DFT results

DFT (PBE) run on InBTeF4 (F-43m, No. 216) (remark: doubtful) finished: DOS near EF (about ±0.2 eV) = 0.077 states/eV per atom
DFT (PBEsol) run on VRu (Pm-3m, No. 221), fixed VFe cell (remark: without LO-TO splitting) finished: highest optical phonon frequency at Γ = 203 1/cm
DFT-LDA run on V2S3Se (P-6m2, No. 187), under biaxial strain of +1.5% in the (0001) plane finished: DOS near EF (about ±0.4 eV) = 0.683 states/eV per atom, spin polarisation in the vicinity of the Fermi level = -9.33 %, max. atomic spin moment ms = 0.541 μB
DFT (PBEsol) run on PbRu3O8 (C2/m) finished: formation enthalpy = -1.07 eV/atom
DFT (PBE) run on FeCoB2 (P21/m, No. 11), +3% axial strain in the [001] direction finished: DOS near EF (about ±0.2 eV) = 0.641 states/eV per atom, spin polarisation in the vicinity of the Fermi level = -65.09 %, max. atomic spin moment ms = 1.116 μB
DFT (PBE) run on HfTi2NbN4 (Pmm2, No. 25), at p = 4.5 GPa finished: volume = 10.3 Å³ per atom
PET-OMat-S (machine-learned potential) run on Ca3SbVO7 (I4mm, No. 107) finished: volume = 13.2 Å³ per atom
mBJ run on SrCaSn2O6 (P4/mmm, No. 123) finished: me* = 0.29 m0
DFT (r2SCAN) run on Nb3MoO6 (R3), +0.5% biaxial strain in the (0001) plane finished: out-of-plane strain ε⊥ for the (0001) orientation = -0.459 %
CHGNet 0.3.0 (machine-learned potential) run on SrSnO3 (P4/mmm, No. 123), fixed SrTiO3 cell (remark: without LO-TO splitting) finished: highest optical phonon frequency at Γ = 824 1/cm
SevenNet-l3i5 (machine-learned potential) run on SrCaRu2O6 (Imm2, No. 44) finished: volume = 12.2 Å³ per atom
WC run on SiGe2N4 (I-42d, No. 122) finished: volume = 10.9 Å³ per atom
DFT (PBEsol) run on GeSi3O8 (Immm, No. 71), under biaxial strain of +2.25% in the (001) plane finished: unit-cell parameter a = 5.588 Å, unit-cell edge length b = 6.130 Å, lattice constant c = 6.004 Å, ρ = 4.601 g/cm³, average nearest-neighbour interatomic distance = 1.804 Å, minimum first-shell distance around Si = 1.790 Å
DFT (PBE) run on β-NaS (P63/mmc) finished: me* = 0.51 m0
GFN1-xTB (tight binding) run on WMoS4, sheet, +1.5% uniaxial strain in its plane, at right angles to a shortest lattice vector, other dimensions held finished: energy relative to the unstrained structure = 2.042 meV/atom, uniaxial stress (tension positive) = 1.410 N/m
EAM (force field) run on TiCoCu (Imma, No. 74) finished: volume = 13.3 Å³ per atom
DFT (r2SCAN) run on Al3GaAs4 (P-43m, No. 215), under biaxial strain of -0.75% in the (111) plane finished: volume = 22.7 Å³ per atom
DFT (PBE) run on TiW2NbO8 (P2/m, No. 10), under biaxial strain of +2% in the (010) plane finished: DOS near EF (about ±0.4 eV) = 0.467 states/eV per atom
WC run on Zn3Sb2 (Pn-3m), at 1.5 GPa finished: volume = 24.1 Å³ per atom
SevenNet-0+D3(BJ) (machine-learned potential) run on InGa7S8 (P3m1, No. 156) finished: wavenumber of the lowest-lying optical phonon at the Brillouin zone centre (negative if imaginary) = 14.14 1/cm
DFT (r2SCAN) run on LiBiO2 (R-3m, No. 166) finished: volume = 13.4 Å³ per atom [observed: LiBiO2 (Ibam): volume = 14.51 Å³/atom (diffraction)]
DFT (PBEsol) run on YGaAlN3 (Imm2, No. 44), under biaxial strain of +1.6% in the (001) plane finished: computed E_gap = 1.45 eV
DFT (PBE) run on LaAgAl3 (I4mm, No. 107), fixed LaCuAl3 cell finished: wavenumber of the lowest-lying optical phonon at the Brillouin zone centre (negative if imaginary) = 95.05 1/cm
DFT (r2SCAN) run on Pb2SrTi3O9 (Amm2), on the lattice of Ba2SrTi3O9 finished: average nearest-neighbour interatomic distance = 2.015 Å, mean bond length between the Pb site and its 12 nearest neighbours = 2.841 Å